SnGeO4 (Cmmm), interstitial Co | the study of a defect (r2SCAN, against HSE06's band edges) | defect formation energy for a midgap Fermi level, minimized over the allowed atomic chemical potentials: 0.34 eV | formation energy of the interstitial with the Fermi level at midgap, referenced to the pure element: 0.34 eV
La3SiBr3 (I4132) | r²SCAN | formation enthalpy: -1.73 eV per atom
IrCu2 (P-3m1) | r²SCAN | density: 13.99 g/cc | energy relative to the most stable decomposition products: 54 meV per atom | atomization energy per atom: 4.90 eV per atom | DOS at E_F: 0.65 per eV per atom
Sc5SiSe4 (I4/m) | PBEsol | magnetic moment: 0.00 μB/atom
Cu2MgSiTeSe3 (111) (Cm) | r²SCAN | E_surf: 0.43 J/m2
CaTiSe2 (10-14) (R-3m) | r²SCAN | E_surf: 0.48 J/m2
CaMn4O8 (P21/c) | HSE06 | theoretical E_g^dir: 2.59 eV
Ag2ZnGeSe4 (I-4), (102) surface | r2SCAN+rVV10 | E_surf: 0.53 J/m2
LaY15Au16 (Fm-3m) | r²SCAN | density: 10.30 g/cc | energy relative to the most stable decomposition products: 45 meV per atom | atomization energy per atom: 4.67 eV per atom | DOS at E_F: 0.49 per eV per atom
MgZn7Ti8N16 (P1) | r2SCANh | cell volume per atom: 12.0 A^3/atom
ScZr2Sn (P4/mmm) | r²SCAN (remark: the magnetic order is undecided) | site magnetic moment (max.): 0.22 μ_B | magnetisation μ_0M: 0.00 T | magnitude of the spin polarisation of the Fermi-level density of states: 0.00 % | energetic preference for ferromagnetism over the lowest-lying alternative ordering: -1 meV per magnetic atom
Zn4SeS3 (R3m), sodium interstitial | the study of a defect (r2SCAN, against HSE06's band edges) | defect formation energy for a midgap Fermi level, minimized over the allowed atomic chemical potentials: 1.23 eV | formation energy of the interstitial with the Fermi level at midgap, referenced to the pure element: 0.12 eV
shandite-type Pd3Tl2S2 (0001) | r²SCAN (remark: on (0001), O next to Tl, H to S) | E_a(H2O* dissociation, r2SCAN): 1.32 eV | dissociative adsorption barrier of gas-phase H2O (r2SCAN): 0.83 eV | energy of dissociatively adsorbed H2O with adjacent fragments, using the r²SCAN functional: 0.77 eV | transition-state energy E_TS for dissociative adsorption of H2O (r²SCAN): 0.832 eV
Ag16Be7CrGe8S32 (I-4) | r2SCANh | cell volume per atom: 20.0 A^3/atom
C49 hafnium digermanide | r²SCAN | surface energy weighted by Wulff facet area fractions: 1.19 J/m2 | percentage area of the main crystallographic form in the equilibrium habit: 29 % | degree of flatness of the equilibrium particle shape: 1.22 | equilibrium crystal shape (ECS) elongation: 1.07 | Wulff shape sphericity Ψ: 0.94 | ΔE_f (5 nm particle): -0.311 eV per atom
GaAl2As3 (Cc) | a search for surface states (r2SCAN) (remark: may differ on a face or cut of like energy) | theoretical extension of empty surface states into the gap from the conduction band edge: 0.54 eV | theoretical intrusion of filled surface bands into the bulk gap: 0.00 eV | theoretical total extent of surface states into the band gap: 0.54 eV
Sb4Te3Se3 (20-1) (Cm) | r2SCAN+D4 | E_surf: 0.31 J/m2
Ni3Si4 (R-3m) | r²SCAN | formation enthalpy: -0.37 eV per atom
Ag8CuHg4Ge3O16 (P1) | HSE06 | theoretical band gap: 0.00 eV
Zr4CuN2 (Cmcm), interstitial Ag | r²SCAN | difference in total cell magnetic moment (with minus without one interstitial Ag atom): 0.00 μ_B
Sr2Ru3O8 (C2/m) | r²SCAN | formation enthalpy: -1.81 eV per atom
Sr24Hf5ZrO36 (10-10) (P-3) | r²SCAN | E_surf: 1.04 J/m2
CoCu (R-3m) | r²SCAN | density: 9.06 g/cc | energy relative to the most stable decomposition products: 119 meV per atom | atomization energy per atom: 4.19 eV per atom | DOS at E_F: 0.51 per eV per atom
PtTe2 (P-3m1), (0001) surface | r2SCAN+D4 | work function Φ: 4.44 eV; vs lab value: PtTe2 (1T, P-3m1): work function 4.65 eV (single crystal, (001) face, ultraviolet photoelectron spectroscopy)
MnCoGa (I4mm) | r²SCAN | average vacancy-set energy: 1.20 eV
Mg5Ta3N8 (R-3m) | r²SCAN | density: 7.78 g/cc | energy relative to the most stable decomposition products: 36 meV per atom | atomization energy per atom: 5.72 eV per atom | DOS at E_F: 0.16 per eV per atom
AlTi4N3 (10-10) (P63/mmc) | the study of adsorption in HSE06+D4 (starting from r2SCAN's structures) | E_ads(H) from HSE06+D4: -0.92 eV | E_ads(N) from HSE06+D4: -2.09 eV | E_ads(H) − E_ads(N) (HSE06+D4): 1.17 eV
Sr2Pt2Cd (001) (Immm) | r²SCAN | work function Φ: 2.26 eV
thortveitite-type magnesium pyroarsenate (C2/m) | HSE06 | theoretical band gap: 5.56 eV
ZrTi5N6 (C2/m) | RPBE | oxygen adsorption energy calculated with the RPBE functional: -0.68 eV
InO(OH) (Pmn21) | r²SCAN | formation enthalpy: -1.57 eV per atom
Sr2ZnP2 (Ibam) | r²SCAN | density: 4.01 g/cc | energy relative to the most stable decomposition products: -58 meV per atom | atomization energy per atom: 3.48 eV per atom